* BaTe3 (space group P-421m): r²SCAN volume 36.2 Å³ per atom
* LiCaBi (space group Pnma): r²SCAN volume 26.0 Å³ per atom
* F7K3Mn2 (space group I4/mmm, no. 139): r2SCAN+U volume 15.7 Å³ per atom
* scheelite O4SrW (space group I41/a, no. 88): r2SCAN+U volume 14.7 Å³ per atom
* CaAcZn2 (space group Fm-3m): r²SCAN volume 27.4 Å³ per atom
* BrCsO4 (space group I41/amd, no. 141): r2SCAN+rVV10 volume 19.4 Å³ per atom [expt.: volume = 20.42 Å³/atom (diffraction)]
* Ru3Ta (space group Pm-3m, no. 221): r²SCAN volume 14.5 Å³ per atom
* ZnCo2O5 (space group C2/m): GGA-PBEsol volume 9.4 Å³ per atom
* Ba2Cl2Te (space group Pnma, no. 62): r²SCAN volume 36.7 Å³ per atom
* Nb7S8 (space group P3m1, no. 156): r²SCAN volume 16.9 Å³ per atom
* Ca3CoO6Rh (space group R-3c, no. 167): HSE volume 11.8 Å³ per atom
* PbHg2O4 (space group C2/m): r²SCAN volume 15.7 Å³ per atom
* YOs2 (space group Fd-3m): r²SCAN volume 17.9 Å³ per atom
* Fe3GaSi2 (space group P212121, no. 19): r2SCAN+rVV10 volume 11.5 Å³ per atom
* AlInLi2S4 (space group I-4, no. 82): r²SCAN volume 21.3 Å³ per atom
* Al3NaO11Si3 (space group P21/c, no. 14): r²SCAN volume 12.6 Å³ per atom
* antifluorite K2Te: r²SCAN volume 45.6 Å³ per atom [expt.: volume = 45.15 Å³/atom (diffraction)]
* Ca2Ni6P5 (space group I4/mmm): r²SCAN volume 13.5 Å³ per atom
* BaMg2S3 (space group Cmcm, no. 63): r²SCAN volume 26.3 Å³ per atom
* As4Nb5Pd4 (space group I4/m, no. 87): GGA-PBEsol volume 15.8 Å³ per atom [expt.: volume = 15.89 Å³/atom (diffraction)]
* ClFeTb (space group R-3m, no. 166): r²SCAN volume 22.8 Å³ per atom
* Cd2Se3Zn (space group Imm2, no. 44): r2SCAN+rVV10 volume 26.2 Å³ per atom
* Pt2Si3 (space group C2/c), no spin: r²SCAN volume 16.0 Å³ per atom
* GeSi7 (space group P-43m, no. 215): r²SCAN volume 20.4 Å³ per atom
* CaGe2Pt (space group Immm, no. 71): r²SCAN volume 19.7 Å³ per atom
* H6K2LiRu (space group P-3m1, no. 164): r²SCAN volume 14.3 Å³ per atom
* B4Co5Mg2 (space group Pbam, no. 55): r²SCAN volume 9.4 Å³ per atom
* CMn3Si (space group R-3m, no. 166): r²SCAN volume 12.1 Å³ per atom
* Ag2HgSiSe4 (space group Pmn21): HSE volume 26.0 Å³ per atom
* SrCuSeF (space group P4/nmm): r²SCAN volume 18.1 Å³ per atom [expt.: volume = 18.25 Å³/atom (diffraction)]
* KBC2NH9 (space group P21/c, no. 14): HSE06+D3 volume 9.5 Å³ per atom [expt.: volume = 10.19 Å³/atom (173 K, diffraction)]
* Cu2S2SeSn (space group Cmc21, no. 36): r2SCAN+rVV10 volume 20.7 Å³ per atom